DFT results

According to r²SCAN, the (211) surface of La2MgNi2 (P4/mbm) (no spin) has a surface energy per unit area of 0.93 J/m².

At the r²SCAN level, a helium interstitial defect (Heᵢ) in monoclinic TiNbNiSi₂ (Cm) shows a binding energy of a single interstitial He atom of -1.89 eV, a ΔV_rel(He_i) of 3.5 Å3 and a change in the cell's net magnetic moment due to a single helium interstitial of 0.00 μ_B.

According to PBE, Pt/Ru(0001), 300 °C, 100 Pa (remark: counted from water less hydrogen) has an energy of adsorbed oxygen of 1.87 eV.

According to RPBE, the (110) surface of potarite (PdHg) has a ΔE_H (RPBE) of 0.31 eV, a ΔE_CO* (RPBE) of -0.71 eV and a relative adsorption energy Ead(H) − Ead(CO) at the RPBE level of 1.02 eV.

At the GGA-PBEsol level, rhombohedral RbBiRh₂O₆ (R3̄) shows a total magnetic moment per atom of 0.00 Bohr magnetons per atom.

According to r2SCAN+rVV10, the (001) surface of CsHf3Pd5 (Amm2) has a surface energy per unit area of 0.09 J/m².

At the r²SCAN level, monoclinic TbTh₂Al₆ (C2/m) (remark: 4f levels left out) shows a calculated energy gap of 0.00 eV.

According to r2SCAN+rVV10, monoclinic Ta₅Te₂S₂ (C2/m) has a ΔEf of -0.53 eV per atom.

At the HSE level, LaBiGeO6 (P312) shows a calculated smallest direct band-gap energy Eg,dir of 3.75 eV.

According to HSE, LuAlCO (R-3m) has a calculated smallest direct band-gap energy Eg,dir of 2.31 eV.

At the r²SCAN level, orthorhombic barium thioaluminate (Cccm) shows a D_calc of 2.94 g/cm3, a formation energy ΔEcp relative to the most competing phases of -44 meV per atom and a cohesive energy of 4.74 eV per atom.

According to r2SCAN+rVV10, monoclinic Mo₂O₄(P₂O₇) (P2₁/m) has an average volume per atom of 12.9 Å^3/atom. As measured, Mo2O4(P2O7) (Pnma) has a volume of 13.79 Å³/atom (diffraction).